Calculated properties

HSE06 run on HfSr4P4 (P-43n, cubic) finished: calculated smallest direct gap = 2.25 eV, calculated E_gap with SO coupling = 2.23 eV, calculated min. direct gap (incl. SOC) = 2.23 eV
r2SCAN+U+rVV10 run on VTl2RbCl6 (R-3, rhombohedral) finished: calculated smallest direct gap = 1.50 eV, calculated E_gap with SO coupling = 1.42 eV
HSE06 run on C9H12CuN2O7 (P-1, triclinic) finished: calculated smallest direct gap = 4.22 eV
GW (G0W0 from r2SCAN) run on MoSe2 (P-6m2) finished: calculated smallest direct gap = 1.82 eV, Z factor at the valence band edge = 0.74, quasiparticle weight at the conduction band minimum = 0.75, calculated E_gap with SO coupling = 1.37 eV, calculated min. direct gap (incl. SOC) = 1.75 eV [observed: MoSe2 (2H, P63/mmc): band gap = 1.1 eV (indirect); MoSe2 (P63/mmc): smallest direct gap = 1.55 eV (single crystal, 300 K, A exciton transition energy, exciton binding not added, piezoreflectance)]
HSE06 run on ordered Cd0.2Zn0.8S (P3m1, trigonal) finished: calculated smallest direct gap = 2.57 eV, calculated E_gap with SO coupling = 2.55 eV [observed: Cd0.2Zn0.8S (alloy, F-43m): band gap = 3.25 eV (film, 190 nm, optical absorption)]
HSE06 run on Rh5MnSe8 (F-43m, cubic) finished: calculated smallest direct gap = 0.86 eV
HSE06 run on WScYO6 (P-31c, trigonal) finished: calculated smallest direct gap = 4.84 eV, calculated E_gap with SO coupling = 4.72 eV, calculated min. direct gap (incl. SOC) = 4.72 eV
HSE06 run on CaKAsO4 (Cmcm, orthorhombic) finished: calculated smallest direct gap = 5.76 eV, calculated E_gap with SO coupling = 5.76 eV
r2SCAN+U run on FeTl2P2O6 (C2/m, monoclinic) finished: calculated smallest direct gap = 3.32 eV, calculated E_gap with SO coupling = 3.15 eV
HSE06 run on MnZn3O4 (I-42m, tetragonal) finished: calculated smallest direct gap = 1.78 eV
r2SCAN+U run on Ca2PuO5 (C2/c) finished: calculated smallest direct gap = 1.64 eV, calculated E_gap with SO coupling = 1.42 eV
r2SCAN run on Tl2Te3O7 (P-1, triclinic) finished: calculated smallest direct gap = 3.17 eV, calculated E_gap with SO coupling = 3.00 eV
GW (G0W0 from r2SCAN) run on Y4Ti3SnO14 (R-3m) finished: calculated smallest direct gap = 5.13 eV, Z factor at the valence band edge = 0.75, quasiparticle weight at the conduction band minimum = 0.74, calculated E_gap with SO coupling = 5.10 eV, calculated min. direct gap (incl. SOC) = 5.10 eV
HSE06 run on KRbGeSe3 (P-1, triclinic) finished: calculated smallest direct gap = 2.63 eV, calculated E_gap with SO coupling = 2.52 eV
HSE06 run on HAsO2 (Pna21, orthorhombic) finished: calculated smallest direct gap = 5.09 eV, calculated E_gap with SO coupling = 5.02 eV
HSE06 run on Te2O3F3 (R-3, rhombohedral) finished: calculated smallest direct gap = 3.87 eV, calculated E_gap with SO coupling = 3.77 eV, calculated min. direct gap (incl. SOC) = 3.86 eV